## tetragonal hafnium niobium fluoride HfNbF$_6$ (space group P4/mmm), P4/mmm ordered phase, 33% dissimilar pairs
AM05 results
volume: 17.5 Å³/atom

## tetragonal intermetallic Ti$_2$TaAl (space group P4/mmm)
HSE12s results
density of states within about 0.2 eV of the Fermi level: 0.719 states/eV per atom
mean Fermi velocity: 4.505 10⁵ m/s

## tetragonal BaHLuTe$_2$ (space group P4/mmm)
DD-PBE0 results
calculated band gap: 1.51 eV

## rhombohedral potassium rhenium bromide KReBr$_6$ (space group R-3), -3% biaxial strain in (0001), no Poisson relaxation
OFR2 results
net magnetic moment: 0.25 μB/atom

## orthorhombic silver iron tin selenide AgFeSnSe$_4$ (space group Imma), +2% biaxial strain in (001), no Poisson relaxation
DFT (PBEsol) results
density of states within about 0.4 eV of the Fermi level: 0.631 states/eV per atom
spin polarisation near the Fermi level: -49.41 %
largest spin moment on one atom: 0.957 μB
energy relative to the unstrained cell: 7.737 meV/atom
mean in-plane stress, positive in tension: 2.712 GPa

## trigonal rubidium erbium vanadium oxide Rb$_3$ErV$_2$O$_8$ (space group P-3m1), +2.4% biaxial strain in (11-20), no Poisson relaxation
r2SCAN meta-GGA results
remark: not the ground state
net magnetic moment: 0.21 μB/atom

## tetragonal GeI$_6$K$_2$ (space group I4/m)
PBEsol+D3 results
calculated smallest direct gap: 0.386 eV

## orthorhombic Cs$_2$O$_4$PTl (space group Imm2)
MACE-MPA-0 (machine-learned potential) results
volume: 22.3 Å³/atom

## tetragonal yttrium scandium indium nitride Y$_2$ScInN$_4$ (space group I-4m2)
PET-MAD-S 1.6 (machine-learned potential) results
remark: without LO-TO splitting
highest zone-center phonon frequency: 465 cm-1

## triclinic H$_{16}$O$_4$P$_2$Si$_6$ (space group P-1)
r2SCAN+D3(BJ) results
remark: doubtful
mean electron effective mass: 0.70 m_e

## Al3Cu4 (space group I4/mmm), +1% uniaxial strain along [001], other dimensions held
r2SCAN meta-GGA results
mean distance to the nearest neighbour: 2.528 Å
shortest distance from Al to its first shell of neighbours: 2.504 Å
longest distance from Al to its first shell of neighbours: 3.100 Å

## monoclinic barium calcium tantalum oxide Ba$_2$CaTaO$_6$ (space group C2/m), under biaxial strain of +1% in the (001) plane
MS2 results
density of states within about 0.2 eV of the Fermi level: 0.899 states/eV per atom

## orthorhombic lutetium zinc cadmium silicide Lu$_6$Zn$_4$CdSi (space group Cmmm)
PET-MAD-S 1.6 (machine-learned potential) results
lowest optical phonon at the zone centre (negative if imaginary): 48.94 cm⁻¹

## monoclinic Cu$_4$SSeSn$_2$Te$_4$ (space group Cm)
DFT-LDA results
remark: doubtful: it includes the strain energy of another functional's geometry
formation energy: -0.15 eV/atom

## CsUAuTe3 (space group Cmcm), +2.4% biaxial strain in the (010) plane
HSE06 hybrid DFT results
largest spin moment on one atom: 2.063 μB

## K₂NaLaF₆ (space group I4/m, tetragonal), +1.5% biaxial strain in the (001) plane
MS2 results
calculated smallest direct gap: 6.699 eV

## AuIn3P2Te2 (space group P-4m2)
TASK results
remark: doubtful: the gap is so narrow that the bands may be inverted
hole mass (harmonic mean over directions): 0.081 m_e

## Ni3AgCuGa3 (space group Pmm2), at 12 GPa
SCAN results
calculated band gap: 0.00 eV

## tetragonal cesium manganese antimonide CsMnSb (space group P4/nmm)
DFT (PBEsol) results
remark: doubtful
mean electron effective mass: 0.57 m_e

## rhombohedral barium titanium phosphide BaTiP$_2$ (space group R-3m), keeping the BaHfP$_2$ lattice
r2SCAN+SOC results
density of states within about 0.2 eV of the Fermi level: 0.210 states/eV per atom
mean Fermi velocity: 4.411 10⁵ m/s

## monoclinic As$_2$Ba$_3$In$_2$P$_2$ (space group Cm), under biaxial strain of +1.5% in the (001) plane
HSE06 hybrid DFT results
remark: doubtful: the result may have an error that comes from the set-up or the analysis
strain normal to the (001) plane: 2.027 %

## tetragonal intermetallic Ni$_5$AuIn$_2$ (space group I4/mmm), keeping the CoNi$_5$In$_2$ lattice
HSE06 hybrid DFT results
remark: doubtful: it relaxed to a cell whose proportions differ from the given one's by over 8%
density of states within about 0.2 eV of the Fermi level: 0.196 states/eV per atom
spin polarisation near the Fermi level: 26.06 %
shear modulus (Hill average): 43.33 GPa
Young's modulus (Hill average): 119.4 GPa
elastic constant C11: 282.8 GPa
elastic constant C12: 65.57 GPa

## B1 plutonium antimonide
mBEEF results
net magnetic moment: 2.51 μB/atom
measured: saturation moment per atom 0.34 μB (single crystal, 5 K, SQUID magnetization)

## tetragonal tin zirconium oxide SnZrO$_3$ (space group P4mm)
DFT (PBEsol) results
hole mass (harmonic mean over directions): 0.496 m_e

## LiIr2CuO6 (space group R3)
DFT-LDA results
density of states within about 0.2 eV of the Fermi level: 0.557 states/eV per atom

## InCoI3 (space group C2/m), on the lattice of InMnI3
r2SCAN+rVV10 results
largest spin moment on one atom: 2.463 μB

## rock-salt yttrium monosulphide
r2SCAN meta-GGA results
density: 4.761 g/cm³
mean distance to the nearest neighbour: 2.763 Å
lattice constant a: 5.526 Å
mean distance from the S site to its 6 nearest neighbours: 2.763 Å
measured: density 4.95 g/cm³, a = 5.5 Å (NaCl structure)

## Gd2S3-type yttrium sesquioxide
DFT (PBEsol) results
volume: 12.5 Å³/atom
measured: Y2O3 (Ia-3): volume 14.90 Å³/atom (295 K, diffraction)

## orthorhombic SSb$_4$Sc$_5$ (space group Immm), -0.8% strain applied along the [010] axis
DFT (PBEsol) results
volume: 22.9 Å³/atom

## monoclinic C$_2$H$_4$N$_2$NiO$_4$ (space group P2$_1$/c)
HISS results
remark: not the ground state; doubtful
hole mass (harmonic mean over directions): 4.878 m_e

## monoclinic intermetallic Mn$_2$Co$_3$Pt$_4$Ni$_3$ (space group P2/m), under biaxial strain of +1.5% in the (001) plane
MACE-MPA-0 (machine-learned potential) results
energy relative to the unstrained cell: 3.923 meV/atom
mean in-plane stress, positive in tension: 3.025 GPa

## K2NiH4 (space group I4/mmm), +1.5% shear strain between [001] and [100]
r2SCAN meta-GGA results
energy relative to the unstrained cell: 0.114 meV/atom
shear stress: 0.129 GPa